Calculated properties

At the DFT-r2SCAN level, a neutral Rh-on-Co antisite in CoRhSi$_2$Sr (I$\bar{4}$m2) (25-atom cell, from the pure elements) shows an E$_{form}$ of -1.38 eV.

At the DFT-r2SCAN level, InAl3N4 (R3m) shows an E$_f$ of -1.13 eV atom⁻¹.

According to DFT (LDA), CuMn$_2$S$_4$ (Fd$\bar{3}$m) has an electronic density of states near the Fermi level (within about 0.4 eV) of 0.516 states/eV per atom, an electron spin polarization in an energy window around E$_F$ of -47.87 % and a maximum site-projected spin moment of 2.289 Bohr magnetons.

According to MS-B86bl, Al$_3$CoNi$_2$Zr$_3$ (10$\bar{1}$0) (P$\bar{6}$2m) (5.9 Å film) has a computed energy gap of 0.00 eV.

According to DFT-HSE06, Al$_2$B$_5$N$_7$ (Cm) has a computed largest spacing between adjacent energy levels near the Fermi level of 3.055 eV and a computed HOMO-LUMO gap of 3.055 eV.

At the BEEF-vdW level, a Hg-for-Ga substitution (site 2 of 2) in Ga$_6$MgZr (P4/mmm) (1 in 24) shows an electronic density of states near the Fermi level (within about 0.4 eV) of 0.383 states/eV per atom.

At the WC level, InRh$_4$Sn$_6$ (001) (I$\bar{4}$2m) (4.8 Å film) (remark: doubtful: it includes the strain energy of another functional's geometry) shows a surface formation energy of 1.22 J m⁻².

According to DFT-r2SCAN, In substituting for Si (site 7 of 10) in SnGe3Si10 (R3m) (1 in 30) has a lattice parameter a of 3.941 Å, a unit-cell parameter c of 68.24 Å, an average bond length at the dopant site (4 nearest neighbors) of 2.555 Å and a volume change per atom of 1.364 %.

According to PET-OMAD-S (machine-learned potential), Au$_2$BaMgZn$_2$ (P$\bar{3}$m1) has a B$_0$ of 59 GPa.

At the OFR2 level, a neutral Sc vacancy (next to 2 As, 1 Se and 3 Te) in Sc6As2Te3Se (C2/m) (36-atom cell, from the pure elements) (remark: doubtful: it includes the strain energy of another functional's geometry) shows an E$_{form}$ of 1.55 eV.

At the DFT-r2SCAN level, a (001) film of Au4Cu2Zn3 (about 12 Å thick (on the ordered crystal's own axes), with Pd for the outermost Au) (remark: doubtful) shows an electronic density of states near the Fermi level (within about 0.2 eV) of 0.297 states/eV per atom.

According to LAK, BaSrCa4P2Sb2 (I4mm) has a mean atomic volume of 37.6 Å³/atom.

At the DFT-r2SCAN level, the (010) surface of LaAsS (Pnma) (3.9 Å film) shows a mean nearest-neighbor separation of 2.684 Å, a distance between the top and bottom atomic planes of the slab of 3.103 Å and a closest atom–atom distance of 2.538 Å.

At the DFT (LDA) level, the (101) surface of TiZn (P4/mmm) (4.5 Å film) (remark: doubtful: it includes the strain energy of another functional's geometry) shows a surface formation energy of 2.00 J m⁻².

According to HISS, LaMgNO (100) (Pca2$_1$) (8.5 Å film) has a CBM depth below vacuum of 1.35 eV.

According to DFT-PBEsol, BiO$_2$Sc$_2$ (101) (I4/mmm) (7.0 Å film) has a surface formation energy of 0.97 J m⁻².

According to DFT-PBEsol, a 2D slab of GeTe$_3$Ti has an electronic density of states near the Fermi level (within about 0.4 eV) of 0.641 states/eV per atom.

At the HISS+SOC level, the (11-20) surface of InGa3P3Sb (P3m1) (8.1 Å film) shows a computed minimum direct energy gap of 2.135 eV.

According to r2SCAN+rVV10, Zr substituting for La in MgLaCu2Al (I-4m2) (1 in 5) has an electronic density of states near the Fermi level (within about 0.4 eV) of 0.688 states/eV per atom.

According to DFT-r2SCAN, a neutral vacancy on the Sc sublattice (site 4 of 4) in Ga$_3$InN$_8$Sc$_4$ (P3m1) (48-atom cell) has a total spin magnetic moment of the cell of 3 Bohr magnetons and a maximum site-projected spin moment of 0.700 Bohr magnetons.

According to DFT-HSE06, an I-for-S substitution (next to 3 Cd and 1 Mn) in Cd$_4$MnS$_5$ (I$\bar{4}$) (1 in 15) (remark: doubtful: the moment doesn't fit the electron count, so bands are partly filled on this k-mesh) has a computed largest spacing between adjacent energy levels near the Fermi level of 1.836 eV, a computed HOMO-LUMO gap of 0.000 eV, a total spin magnetic moment of the cell of 14.25 Bohr magnetons and a maximum site-projected spin moment of 4.448 Bohr magnetons.

At the DFT-HSE06 level, an O-for-N substitution (next to 3 Mo and 3 W) in CrMo$_2$N$_4$W (P$\bar{6}$m2) (1 in 16) (remark: doubtful: the cells may differ in a second way, such as a distortion that only some of them made, so their differences needn't come from the stated change) shows an electronic density of states near the Fermi level (within about 0.4 eV) of 0.313 states/eV per atom.

At the DFT-r2SCAN level, quartz-type GeO$_2$ shows a mean atomic volume of 13.6 Å³/atom. Measurements on it find a volume of 13.54 Å³/atom (298 K, diffraction).

At the DFT-r2SCAN level, Co$_2$Sc (10$\bar{1}$0) (P6$_3$/mmc) (12.4 Å film) shows a surface formation energy of 1.89 J m⁻².